C13H14N2O6 (P1): theory against experiment

Volume. Calculations give 9.18 Å³/atom with r2SCAN+rVV10. Measurements give 9.85 Å³/atom (295 K, diffraction).